Simulation summary

Compound; Space group; System; Functional; B0 [GPa]; experimental value
ordered InGa₀.₅Al₀.₅O₃; R3; -; PBEsol; 195; -
HfSnS4; P-3m1; on the lattice of HfSnSe4; PBE+D3(BJ); 16; -
bcc K; -; -; r2SCAN; 4; bulk modulus 3.1 GPa (293 K)
wurtzite InP; P6₃mc; -; PBEsol; 66; InP (F-43m): bulk modulus 71 GPa (from measured elastic constants)
Pb₄C₃Ge; P4̄m2; -; PBEsol; 70; -
ordered Hg₀.₂₅Cd₀.₇₅S₀.₇₅Se₀.₂₅; P3m1; -; PBE; 50; -
Al₂NP; P3m1; -; PET-OMat-S (machine-learned potential); 113; -
zinc blende InSb; -; -; LDA; 46; bulk modulus 47.4 GPa (zincblende)
ordered InP₀.₂₅As₀.₂₅Sb₀.₅; Cm; -; PET-OMAD-S (machine-learned potential); 48; -
In5Al2Sb7; R3m; -; MACE-MPA-0 (machine-learned potential); 42; -
ordered Al₀.₅Ga₀.₅P; P4/mmm; -; PBE+D3; 98; -
Cs₃Ta₂NbO₉; P3̄m1; -; SevenNet-l3i5 (machine-learned potential); 174; -